First-principles data

Measurements on unstrained TaTe2 (C2/m) find a volume of 26.32 Å³/atom (diffraction). 1T'-TaTe<sub>2</sub> (uniaxially strained by -3% along [100]) was studied in PBE+D3(BJ), where its volume per atom equals 24.8 Å^3/atom.
α-NaOH (Cmcm) (+1.5% biaxial strain in the (001) plane) was studied in PBEsol, where its calculated E<sub>gap</sub> equals 2.88 eV.
Within PBEsol0, trigonal Ga<sub>3</sub>PSb<sub>2</sub> (P3m1, No. 156) (at p = 3 GPa) (remark: doubtful: the step to a band edge, which was taken from another method's bands, may not hold here) is found to have a calculated direct gap E<sub>g</sub>,dir of 0.273 eV.
Within rev-vdW-DF2, Ge2TeSe (Pmc21) (-2.4% uniaxial strain along [100]) is found to have a σ<sub>uniaxial</sub> (tensile > 0) of -1.041 GPa.
In experiments on ZnSe (F-43m), the band gap is 2.7 eV (p-type). Within HSE06@PBE, zinc-blende ZnSe (F-43m) (+3% biaxial strain in the (111) plane) is found to have a calculated E<sub>gap</sub> of 1.75 eV.
BiNbTe4 (Imma) ((010)-plane biaxial strain: +1%, cell clamped out of plane) was studied in r2SCAN, where its ⟨d<sub>NN</sub>⟩ equals 2.866 Å, its min. Te–1NN distance equals 2.811 Å and its distance from tellurium to the furthest atom in its first coordination sphere equals 3.434 Å.
KNa7B4O10 (P1) was studied in PBE, where its volume per atom equals 12.3 Å^3/atom.
tetragonal Pb<sub>3</sub>S<sub>2</sub>Se (I4/mmm, No. 139) (+0.5% (001) biaxial strain) was studied in PBEsol (remark: without LO-TO splitting), where its ω<sub>max</sub>(Γ) equals 188 1/cm.
rhombohedral Li<sub>2</sub>CdMn<sub>3</sub>O<sub>8</sub> (R-3m, No. 166) (-1.5% (11-20) biaxial strain) was studied in PBE, where its lattice strain Δd/d<sub>0</sub> of the (11-20) planes equals 0.720 %.
Within GW (G0W0@PBEsol), 2H-CuAlO<sub>2</sub> (P6<sub>3</sub>/mmc, No. 194) is found to have a calculated direct gap E<sub>g</sub>,dir of 3.092 eV.
tetragonal NdPt<sub>2</sub>Si<sub>2</sub> (I4/mmm, No. 139) was studied in PBEsol, where its ΔH<sub>f</sub> equals -1.04 eV/atom.
Within MACE-MPA-0 (machine-learned potential), a nanosheet of GaSe is found to have a lowest Γ-point phonon frequency excluding acoustic modes (imaginary reported as negative) of 56.83 1/cm.